Computed values

trigonal Cd3ZnS3Te [#156] / Stillinger-Weber (force field) (remark: without LO-TO splitting) / highest zone-center phonon: 439 cm-1
Na4Au2PSb [Amm2] / HISS (remark: without LO-TO splitting) / highest zone-center phonon: 329 cm-1
hexagonal VIr3 [#194] / DFT (PBEsol) (remark: without LO-TO splitting) / highest zone-center phonon: 242 cm-1
SiO2 [Ibam], -2.4% biaxial strain in the (010) plane / DFT (PBEsol) (remark: without LO-TO splitting) / highest zone-center phonon: 1210 cm-1 [experiment: unstrained SiO2 (P42/mnm): highest zone-centre phonon = 966.2 cm⁻¹ (Raman)]
cubic Ba2RuInO6 [#225], biaxially strained by +1% in the (111) plane / DFT (r2SCAN) (remark: not the ground state; without LO-TO splitting) / highest zone-center phonon: 747 cm-1
monoclinic La2Ag2O5 [#12] / SevenNet-l3i5 (machine-learned potential) (remark: without LO-TO splitting) / highest zone-center phonon: 507 cm-1
Mg6IrRh2Cu3 [C2/m] / DFT (r2SCAN) (remark: without LO-TO splitting) / highest zone-center phonon: 336 cm-1
orthorhombic MnCoNi4 [#25], at 5 GPa / DFT (r2SCAN) (remark: without LO-TO splitting) / highest zone-center phonon: 292 cm-1
tetradymite (Bi2Te2S) [#166], -3% [11-20] uniaxial strain / DFT-LDA (remark: without LO-TO splitting) / highest zone-center phonon: 202 cm-1
cubic strontium chloride, -0.8% [110] uniaxial strain / PBEsol+D3(BJ) (remark: without LO-TO splitting) / highest zone-center phonon: 193 cm-1
In4P3Sb [R3m] / rev-vdW-DF2 (remark: without LO-TO splitting) / highest zone-center phonon: 304 cm-1
rhombohedral Ba2PdGa [#160] / SevenNet-l3i5 (machine-learned potential) (remark: without LO-TO splitting) / highest zone-center phonon: 131 cm-1
zinc blende aluminum nitride, sheared by +2.4% between the [001] and [110] axes / PET-OMAD-S (machine-learned potential) (remark: without LO-TO splitting) / highest zone-center phonon: 653 cm-1 [experiment: AlN (F-43m): highest zone-centre phonon = 646 cm⁻¹ (film, infrared spectroscopic ellipsometry)]
trigonal CsRbTeF6 [#143], +1% biaxial (0001) strain at constant perpendicular cell length / DFT (r2SCAN) (remark: without LO-TO splitting) / highest zone-center phonon: 523 cm-1
CuAuAgIn [P42/mmc] / SevenNet-0 (machine-learned potential) (remark: without LO-TO splitting) / highest zone-center phonon: 149 cm-1
tetragonal SrPbP [#129], at 1.5 GPa / hybrid DFT (HSE06) (remark: without LO-TO splitting) / highest zone-center phonon: 339 cm-1